DFT results

wurtzite GaAs by G₀W₀@r2SCAN => least direct gap by G0W0 from r2SCAN 1.46 eV, excess of the least direct gap over the band gap by G0W0 from r2SCAN 0.00 eV; vs measured: GaAs (cubic, F-43m): band gap 1.4 eV (298 K)
Sr2CoO3F [Aea2] by r2SCAN => density 5.25 g/cm³, energy above competing phases 24 meV/atom, cohesive energy 5.21 eV/atom
Ni2SiO4 [P-3] by r2SCAN+U => density 4.92 g/cm³; vs measured: Ni2SiO4 (olivine, Pnma): density 4.917 g/cm³ (X-ray density)
ZrSe2 [Pnnm] by PBE => calculated band gap 0.00 eV; vs measured: ZrSe2 (1T, P-3m1): band gap 1.2 eV
Na2BeSnS4 [I-4] by r2SCAN+rVV10 => density 2.85 g/cm³, energy above competing phases 57 meV/atom, cohesive energy 3.78 eV/atom
Al2Si2O5(OH)4 [P1] by r2SCAN+D4 => volume 9.6 Å³/atom; vs measured: volume 9.67 Å³/atom (2 K, diffraction)
LuTaO4 [I4_1/a] by HSE06 => calculated least direct gap 6.15 eV
Li2AgF6 [P42/mnm] by r2SCAN => net moment 0.00 μB/atom
TeO2 [Fdd2] by r2SCAN => volume 16.0 Å³/atom; vs measured: TeO2 (P41212): volume 14.66 Å³/atom (diffraction)
MnMoCl6 [R-3] by r2SCAN+U => net moment 0.38 μB/atom
Ti2V3Ir2Al [P-4m2] by PBE => density 9.46 g/cm³, energy above competing phases 57 meV/atom, cohesive energy 6.13 eV/atom
KOH·H2O [Cm] by r2SCAN+rVV10 => calculated band gap 5.15 eV
CsBiFeI7 [R3m] by PBE => net moment 0.00 μB/atom
SrLaNI2 [C2/m] by an optimally tuned hybrid (PBE-based) => tuned share of exact exchange at short range 16.7 %, spread of the Wannier function that it's tuned on 2.49 Å²
SrZnOF2 [Cmcm] by r2SCAN+rVV10 => energy of formation -3.01 eV/atom
CePd6Bi [Fm-3m] by PBE => net moment 0.05 μB/atom
MnFeIr [I4mm] by r2SCAN => largest atomic moment 3.66 μB, magnetisation 0.00 T, size of the spin polarisation at Fermi level 0.0 %, lead of parallel spins over the best other order -39 meV per magnetic atom
Li4CoFe3O8 [C2/m] by r2SCAN+U => density 4.37 g/cm³
NaCl-type RbBr by G₀W₀@r2SCAN (with r2SCAN's spin-orbit coupling added) => calculated least direct gap by G0W0 with spin-orbit coupling 7.24 eV, calculated excess of the least direct gap over the band gap by G0W0 with spin-orbit coupling 0.00 eV
Lu13Ni2Al4 [Immm], NM calculation by r2SCAN => volume 24.8 Å³/atom
Ba(OH)2·2H2O [Pm] by HSE06 => calculated least direct gap 6.47 eV
Hf2AsTe2 [R-3m] by r2SCAN+rVV10 => net moment 0.00 μB/atom
Ca2Co3Fe2O10 [P1] by r2SCAN => energy of formation -1.87 eV/atom
ZrAl2 [Fd-3m] by r2SCAN => energy of formation -0.60 eV/atom; vs measured: ZrAl2 (P63/mmc): formation enthalpy -162 kJ/mol, or -0.5597 eV/atom (Knudsen effusion)
GdRh6Zn3 [P6/mmm] by r2SCAN => energy of formation -0.26 eV/atom
Ca3Si2P4 [P21/c] by r2SCAN => volume 21.9 Å³/atom
NiGeAs2O6 [R3] by r2SCAN+rVV10 => energy of formation -1.43 eV/atom
CsMnFeAs2 [P4_2/mmc] by r2SCAN => calculated band gap 0.08 eV
La3PbB [Pm-3m] by r2SCAN => net moment 0.00 μB/atom
Hf2N2Se [P-3m1] by HSE06 => net moment 0.00 μB/atom
PdSnBr6 [R3] by rev-vdW-DF2 => volume 30.4 Å³/atom
Cs2Hg(SeO3)2 [R-3m] by HSE06 => calculated least direct gap 3.70 eV